HoCo3B2 (P6/mmm): theory against experiment

### Lattice constant a
| source | value | notes |
|---|---|---|
| expt. | 5.014 Å | 298 K |
| GGA-PBEsol | 4.929 Å | calculated |

### Net moment
| source | value | notes |
|---|---|---|
| expt. | 1.627 μB | saturation moment per atom, magnetization at 4.2 K up to 7 T |
| GGA-PBEsol | 0.678 μB/atom | calculated |
| HSE06 | 0.864 μB/atom | calculated |
| LDA | 0.68 μB/atom | calculated |
| HISS | 0.824 μB/atom | calculated |
| MGGAC | 0.845 μB/atom | calculated |
| LDA+U | 0.667 μB/atom | calculated |
| PBEsol+SOC | 0.639 μB/atom | calculated |
| r²SCAN | 0.828 μB/atom | calculated |

### Volume
| source | value | notes |
|---|---|---|
| expt. | 10.99 Å³/atom | diffraction |
| GGA-PBEsol | 10.42 Å³/atom | calculated |
| r²SCAN | 10.61 Å³/atom | calculated |
| SevenNet-l3i5 (machine-learned potential) | 10.85 Å³/atom | calculated |
| MACE-MPA-0 (machine-learned potential) | 10.7 Å³/atom | calculated |
| LDA+U | 10.19 Å³/atom | calculated |

### Lattice constant c
| source | value | notes |
|---|---|---|
| expt. | 3.026 Å | 298 K |
| expt. | 3.029 Å | 298 K |
| expt. | 3.023 Å | diffraction |
| GGA-PBEsol | 2.959 Å | calculated |